{"compound": "La₃Cu₂Sn₄", "space_group": "C2/m", "system": "-2% (100) biaxial strain", "method": "PBEsol", "DOS within ~0.2 eV of E_F [states/eV per atom]": 0.443, "elastic strain energy [meV per atom]": 10.58, "mean in-plane normal stress in the tension-positive convention [GPa]": -3.381}
{"compound": "Sb2O2Te", "space_group": "I4/mmm", "method": "SCAN+rVV10", "calculated E_gap [eV]": 0.00}
{"compound": "Hf₃Zr₃PtSb₂", "space_group": "P-62m", "method": "LDA", "DOS within ~0.2 eV of E_F [states/eV per atom]": 0.650}
{"compound": "TiPt₂S₅Se", "space_group": "Cm", "system": "-0.75% axial strain in the [100] direction", "method": "GLLB-SC", "calculated minimum vertical band gap [eV]": 1.191}
{"compound": "Ag₃Rh₃Ni₆Al₄", "space_group": "Cm", "method": "r²SCAN", "DOS within ~0.4 eV of E_F [states/eV per atom]": 0.835, "shear modulus (VRH average) [GPa]": 60.45, "VRH Young's modulus [GPa]": 162.7, "VRH Poisson's ratio": 0.346, "v_L (polycrystal) [km s⁻¹]": 5.436, "S-wave velocity of the polycrystalline material [km s⁻¹]": 2.637}
{"compound": "Cs₂NaSbF₆", "space_group": "Fm-3m", "method": "PBE0", "calculated minimum vertical band gap [eV]": 6.382, "median optical excitation energy [eV]": 13.65}
{"compound": "K2VBr6", "space_group": "Fm-3m", "system": "spins ferromagnetic", "method": "HSE06", "largest on-site spin moment [Bohr magnetons]": 1.132}
{"compound": "ordered Zr₀.₅Ti₀.₅Ir₃", "space_group": "Fm-3m", "method": "PBEsol", "calculated E_gap [eV]": 0.00}
{"compound": "SrPdFeF6", "space_group": "P-31c", "method": "PBE+U", "cell volume per atom [Å³/atom]": 16.2}
{"compound": "AgCu₂BiF₈", "space_group": "I-4", "system": "-1.2% axial strain in the [110] direction", "method": "PET-MAD-S 1.6 (machine-learned potential)", "cell volume per atom [Å³/atom]": 13.4}
{"compound": "C14H14Cl2N2O4Pt", "space_group": "C2/c", "system": "at 3 GPa", "method": "r²SCAN+D3(BJ)", "cell volume per atom [Å³/atom]": 9.2, "expt.": "C14H14Cl2N2O4Pt (C2/c) at ambient pressure: volume = 10.99 Å³/atom (150 K, diffraction)"}
{"compound": "strontium metatantalate (SrTa₂O₆)", "space_group": "P-31m", "system": "+1.2% (10-10) biaxial strain", "method": "HSE06", "remark": "doubtful", "harmonic average of the effective mass of holes over crystal directions [m₀]": 4.707}